{"compound": "Mo2AgSbO8 (010)", "space_group": "#12", "method": "HSE06, with the vacuum from r2SCAN+rVV10", "IP_HSE06 [eV]": 6.19, "HSE06 electron affinity of the most stable surface [eV]": 3.84}
{"compound": "Ag26LiF27 (100)", "space_group": "#225", "method": "r2SCAN", "ionisation energy [eV]": 5.45}
{"compound": "GaNi6Ta", "space_group": "#123", "method": "PBEsol", "D_calc [g/cm^3]": 10.96, "decomposition energy (negative if stable) [meV atom⁻¹]": -18, "density of states at the Fermi level [per eV per atom]": 0.15}
{"compound": "Ru3Mo", "space_group": "#194", "system": "dilute Ge solute", "method": "r2SCAN", "Ge solution enthalpy [eV]": -0.61, "solution energy of Ge at the solubility limit [eV]": -0.09, "ΔV_rel(Ge) [Å^3]": 0.8}
{"compound": "CaLaAlO4", "space_group": "I4mm", "method": "r2SCAN", "D_calc [g/cm^3]": 5.30, "decomposition energy (negative if stable) [meV atom⁻¹]": 29, "crystal binding energy relative to isolated atoms [eV/atom]": 6.47}
{"compound": "Sn4Ni3Th3 (310)", "space_group": "#220", "system": "spin-restricted", "method": "r2SCAN", "specific surface energy [J/m^2]": 1.29}
{"compound": "SnTiO4", "space_group": "#65", "method": "r2SCAN+U", "bulk modulus K [GPa]": 221}
{"compound": "PdY2BaO5", "space_group": "#127", "method": "HSEsol", "calculated direct band gap [eV]": 4.26, "calculated energy gap including spin-orbit interaction [eV]": 4.10, "D_calc [g/cm^3]": 6.92, "decomposition energy (negative if stable) [meV atom⁻¹]": 0}
{"compound": "Co16MgGe7O32", "space_group": "#8", "method": "HSE06", "remark": "the magnetic order is undecided", "highest magnetic moment on any atom [μ_B]": 2.99, "net magnetization [T]": 1.01, "magnetic energy difference ΔE = E_other − E_FM (lowest-energy other order) [meV per magnetic atom]": 1}
{"compound": "AlTi4 (105)", "space_group": "#74", "method": "PBEsol", "specific surface energy [J/m^2]": 2.12}
{"compound": "Mo2O3 (0001)", "space_group": "#167", "system": "on: anion, u: Mo 0", "method": "r2SCAN+U with 0 eV on Mo", "anion-site hydrogen adsorption energy ΔE_ads [eV]": 0.92}
{"compound": "Bi8Se7 (0001)", "space_group": "#164", "method": "r2SCAN+rVV10", "specific surface energy [J/m^2]": 0.15}
{"compound": "GaCaN", "space_group": "#129", "method": "r2SCAN+rVV10", "Wulff-averaged surface energy [J/m^2]": 0.88, "largest {hkl} Wulff area fraction [%]": 68, "ECS flatness": 1, "crystal elongation from the Wulff construction": 1.351, "sphericity of the equilibrium crystal shape": 0.82, "5 nm particle formation energy [eV/atom]": -0.781}
{"compound": "sulphotsumoite (Bi3Te2S)", "method": "HSE06 with spin-orbit coupling", "HSE06 direct–fundamental gap difference including SOC [eV]": 0.00, "SOC-induced band gap narrowing (HSE06) [eV]": 0.01}
{"compound": "Nb3SiN", "space_group": "#63", "method": "r2SCAN", "minimum site-exchange energy of two unlike atoms [eV]": 5.22}
{"compound": "NbGe", "space_group": "#63", "method": "r2SCAN", "ΔH_f [eV/atom]": -0.27}
{"compound": "BeZnO2 (103)", "space_group": "#122", "method": "r2SCAN+rVV10", "specific surface energy [J/m^2]": 1.83}
{"compound": "Ho3Ag4Sn4", "space_group": "Immm", "system": "(121) surface", "method": "the study of adsorption in BEEF-vdW (on RPBE's structures)", "BEEF-vdW ensemble uncertainty in the O adsorption energy [eV]": 0.36, "σ(E_ads) of OOH from the BEEF-vdW ensemble [eV]": 0.35, "BEEF-vdW ensemble spread of the difference between the O* and OOH* binding energies [eV]": 0.20}
{"compound": "SrBiVO5", "space_group": "Pbca", "system": "element: Li", "method": "r2SCAN+U", "average binding energy of interstitial Li [eV]": 0.53, "average open-circuit voltage (OCV) for Li insertion [V]": 0.53, "volume expansion upon Li insertion [%]": 0.9, "E_hull of the Li-filled phase (that phase excluded from the hull) [meV atom⁻¹]": 36}
{"compound": "AgCu2AsS4", "space_group": "I-42m", "system": "interstitial H", "method": "r2SCAN, against HSE06's band edges", "donor transition level below the conduction band minimum [eV]": 0.53, "energy separation between the deepest defect level and the nearest band edge [eV]": 0.53, "acceptor charge transition level referenced to the VBM [eV]": 0.66, "formation energy of interstitial H⁺ with the Fermi level at the valence band maximum [eV]": 1.03}
{"compound": "Ni3Gd4C5", "space_group": "#12", "method": "r2SCAN", "highest magnetic moment on any atom [μ_B]": 7.04, "net magnetization [T]": 0.00, "abs(P(E_F)) [%]": 0.00, "magnetic energy difference ΔE = E_other − E_FM (lowest-energy other order) [meV per magnetic atom]": -12}
{"compound": "CuLiO", "space_group": "#139", "measured": "formation enthalpy = -391.9 kJ/mol (powder, 298 K, oxide melt drop solution calorimetry)", "method": "r2SCAN", "ΔH_f [eV/atom]": -1.30}
{"compound": "cubic AlP", "method": "r2SCAN", "E_b (hydrogenic donor) [meV]": 56.0, "orbit radius of a donor electron in the hydrogenic model [Å]": 13.4, "static dielectric constant for point-charge screening": 9.5}
{"compound": "Al6Ga2Co", "space_group": "#189", "method": "r2SCAN", "modulus of elasticity in shear [GPa]": 44, "Young modulus [GPa]": 113}